Li3Mg3Hg2 [P-6m2, no. 187], neutral Li_Mg, relative to the pure elements, supercell of 24 atoms by GGA-PBE (remark: doubtful: it includes the strain energy of another functional's geometry) -> formation energy -0.20 eV
ordered In0.5Al0.5P [P3m1, no. 156], neutral V_Al (site 1 of 2), 32-atom supercell by HSE06+D3(BJ)-ATM (remark: doubtful: the moment doesn't fit the electron count, so bands are partly filled on this k-mesh) -> theoretical largest E_g near the Fermi energy 0.812 eV, theoretical energy gap between occupied and unoccupied states 0.000 eV, M_tot per cell 2 μ_B, largest single-site spin moment (m_max) 0.264 μ_B [observed: In0.5Al0.5P (alloy, F-43m): smallest direct gap 2.61 eV (film, 6e+17 carriers per cm³, p-type cladding layer in laser structure, photoreflectance)]
HfZrTiN3 [P3m1, no. 156], (11-20) surface, 6.3 Å thick film by r²SCAN -> electronic DOS in a window of about ±0.2 eV centered on the Fermi energy 0.486 states/eV per atom
ordered In0.5Ga0.5N [Pmn21, no. 31], (100) surface, 10.2 Å thick film by HSE06@PBE -> ionization potential 6.20 eV
Ta2NbSi6 [C222, no. 21] by PET-OMAD-S (machine-learned potential) -> volume 14.3 Å^3/atom
Al2NP [P3m1, no. 156], (11-20) surface, 5.2 Å thick film by vdW-DF-C09 -> conduction band minimum below the vacuum level 3.85 eV
NbWSSe3 [P3m1, no. 156] by GGA-PBE -> electronic DOS in a window of about ±0.4 eV centered on the Fermi energy 0.389 states/eV per atom
Na2Zn2AsSb [P4mm, no. 99], Li_Zn, dopant: Li, 12.5% by revPBE -> electronic DOS in a window of about ±0.4 eV centered on the Fermi energy 0.143 states/eV per atom
B20 AuBe, In_Au, dopant: In, 25% by r²SCAN -> electronic DOS in a window of about ±0.4 eV centered on the Fermi energy 0.212 states/eV per atom
TiS2 (titanium disulphide) [P-3m1, no. 164], 2D form, 5 monolayers by rVV10 -> theoretical bandgap energy 0.00 eV [observed: TiS2 (P-3m1): band gap 1.0 eV (film, 1 layer, ARPES)]
CaTi2S4 [P2/m, no. 10] by GGA-PBEsol -> lattice constant a 5.874 angstrom, b 3.496 angstrom, length of lattice vector c 6.843 angstrom, β (conventional cell) 107.0 degrees
tetragonal tungstic oxide [P4/ncc, no. 130], (100) surface, 13.1 Å thick film by HSE -> conduction band minimum below the vacuum level 7.41 eV [observed: WO3 (P21/c): electron affinity 6.4 eV]
Si2CN4 [Aea2, no. 41], (100) surface, 11.1 Å thick film by PBE+D3 -> conduction band minimum below the vacuum level 3.05 eV
ordered K0.5Rb0.5Au [Fm-3m, no. 225], (110) surface, 8.7 Å thick film by PBE+D3 -> surface energy γ 0.45 J/m^2
ordered In0.2Al0.8Sb [R3m, no. 160] by GGA-PBE -> transverse acoustic velocity v_T in polycrystalline form 2.476 km/s, Debye temperature from elastic wave velocities 259.6 K
InGaS3 [R3c], (11-20) surface, 9.5 Å film by PBE0@PBE -> ionization potential 7.51 eV
TaNbC2 [R-3m], (11-20) surface, 7.8 Å film by DFT-LDA -> mean NN distance 2.123 angstrom, slab thickness d between the centres of the outermost atoms 6.237 angstrom, minimum distance between any two atoms 2.057 angstrom
Co2Ag [I4/mmm, no. 139] by EAM (force field) -> bulk elastic modulus 152 GPa
MnAs (manganese monoarsenide) [Pnma, no. 62], (100) surface, 5.4 Å thick film by GGA-PBEsol -> electronic DOS in a window of about ±0.2 eV centered on the Fermi energy 0.672 states/eV per atom, spin polarization near the Fermi level -22.02 %, largest single-site spin moment (m_max) 2.990 μ_B
ZnWO4 (zinc tungsten oxide) [P2/c, no. 13], (001) surface, 9.9 Å thick film by optB88-vdW -> conduction band minimum below the vacuum level 5.16 eV
HfTiSe2Te2 [Pm, no. 6], Sb_Te (next to 1 Hf and 2 Ti), site fraction 1/8 by r2SCAN+D3(BJ) -> substitution energy 1.34 eV
ordered Ge0.5Si0.5O2 [P21, no. 4], (001) surface, 14.3 Å thick film by GGA-PBE -> theoretical bandgap energy 2.61 eV
K2TaNbO6 [Fm-3m, no. 225] by SevenNet-0+D3(BJ) (machine-learned potential) (remark: doubtful: the cell and its end members may not have kept one structure) -> mixing energy relative to KTaO3 and KNbO3 in the Pm-3m structure 1.013 meV per atom
InAg3 [I4/mmm, no. 139], (100) surface, 8.4 Å thick film by PBE+D4 -> workfunction 4.18 eV